First-principles data

rev-vdW-DF2 gives Au3N (Pm-3m) a v$_L$ (polycrystal) of 3.224 km/s, an aggregate shear-wave velocity V$_S$ of 1.220 km/s and an elastic-constant Debye temperature T$_D$ of 152.3 K.
HSE06 gives ordered Na$_{2.5}$Li$_{0.5}$Sb (No. 123) a V/N of 25 Å3/atom.
r2SCAN gives magnesium aluminate spinel (No. 227) a V/N of 9 Å3/atom. Measurements on it find a volume of 9.87 Å³/atom (diffraction).
LDA gives FrK$_2$O$_4$Ta (No. 121) a hole effective mass m$_h$* harmonically averaged over directions of 2.204 m_e.
LDA gives Ba$_2$Cu (No. 164) a DOS within ~0.2 eV of E$_F$ of 0.907 states/eV per atom and an average Fermi velocity of 3.835 10⁵ m/s.
LDA predicts that Ca$_2$MnNi$_2$ (No. 12) has a net magnetization of 0.0 Bohr magnetons per atom.
r2SCAN predicts that AlNbO$_6$Pb$_2$ (No. 123) (remark: doubtful) has a conduction-band effective mass of 0.44 m_e.
LDA (VWN) predicts that InS$_2$Ta (No. 187) (+2.4% uniaxial strain along [0001], other dimensions held) has a DOS within ~0.2 eV of E$_F$ of 0.387 states/eV per atom and an average Fermi velocity of 4.977 10⁵ m/s.